DFT results

When theta-aluminum(III) oxide (space group #12) is calculated with r2SCAN, Reuss's bound at 300 K, the r2SCAN Reuss-averaged bulk modulus at 300 K is 197.9 GPa. As measured, Al2O3 (R-3c) has a bulk modulus of 239 GPa (powder, X-ray diffraction under hydrostatic compression).
When Be3PoTe2 (space group #156) is calculated with r2SCAN+rVV10, Reuss's bound at 300 K, the r2SCAN Reuss-averaged bulk modulus at 300 K is 55.8 GPa.